Calculated properties

We ran PET-OMAD-S (machine-learned potential) on zinc-blende ZnTe (at 3 GPa) and found that its atomic volume is 27 Å³ per atom. Experimentally, ZnTe (F-43m) at ambient pressure has a volume of 28.22 Å³/atom (diffraction).
We ran PBEsol on In2AlSb3 in I-4m2 and found that its calculated density is 5.254 g/cc, its avg. NN distance r_NN is 2.751 angstrom, its lattice parameter a is 4.531 angstrom, its c-axis length is 19.15 angstrom and its mean Sb-site bond distance (CN = 4) is 2.772 angstrom.
We ran PET-OMAD-S (machine-learned potential) on MoSTe in F-43m (remark: without LO-TO splitting) and found that its highest Γ-point phonon frequency is 424 cm⁻¹.
We ran MS2 on rock-salt TiC in Fm-3m (at 3 GPa) and found that its atomic volume is 10 Å³ per atom. Experimentally, TiC (Fm-3m) at ambient pressure has a volume of 10.13 Å³/atom (diffraction).